Crystal	Space group	System	Functional	Remark	Result	experimental value
Sn$_{3}$Ge$_{5}$S$_{3}$Se$_{5}$	Pm	-	HSE06@PBE	-	calculated energy gap 0.99 eV	-
Sn3Se5S	R3	sheet, 2 layers	r2SCAN+D3(BJ)	-	calculated energy gap 1.04 eV	bulk Sn3Se5S (alloy, P-3m1): optical gap = 1.41 eV (300 K, piezoreflectance)
Be$_{2}$Cd$_{2}$HgTe$_{5}$	R3m	(11$\bar{2}$0) slab, thickness t = 4.3 Å	LDA	-	ionisation energy 5.60 eV	-
roquesite (copper indium sulfide)	-	-	revPBE	-	atomic volume 22.9 Å3/atom	volume = 21.22 Å³/atom (diffraction)
AlCl3	-	neutral Al vacancy in a sheet, 32-atom cell	r2SCAN	-	electron affinity (EA) 6.59 eV	-
SnO2	Pbca	(010) surface, 4.8 Å film	r2SCAN	-	electron affinity (EA) 5.69 eV	SnO2 (P42/mnm): electron affinity = 4.9 eV
LaTaO4	Cmc21	(010) surface, 15.0 Å film	SevenNet-0 (machine-learned potential)	-	specific surface energy 0.74 J m⁻²	-
magnesium silicon nitride	P3m1	(11$\bar{2}$0) slab, thickness t = 4.6 Å	PBEsol	-	calculated energy gap 1.53 eV	bulk MgSiN2 (Pna21): band gap = 5.6 eV (X-ray emission and absorption)
Co$_{4}$Pd$_{3}$	-	film with its surfaces parallel to the (100) planes, slab thickness ca. 10 Å, Miller indices {211} in the underlying cubic lattice, Ir substitution at the outermost Pd positions	LDA	-	net magnetization 1.16 μ_B/atom	-
Mn$_{3}$FeRu$_{2}$As$_{3}$	Amm2	-	PBE	doubtful: the cell and its end members may not have kept one structure	formation energy referenced to the P$\bar{6}$2m phases of MnFeAs and MnRuAs 1.628 meV/atom	-
VSi$_{3}$C$_{4}$	P3m1	-	PBE	-	D(E) averaged from about 0.2 eV below to about 0.2 eV above E$_{F}$ 0.257 states/eV per atom; degree of spin polarisation around E$_{F}$ -20.72 %; largest single-site spin moment (m$_{max}$) 0.380 μ_B	-
Ba4Ti2PtO10	Cmce	neutral Ti vacancy, 34-atom cell, from the pure elements	PBEsol	-	E$_{f}$ 12.81 eV	-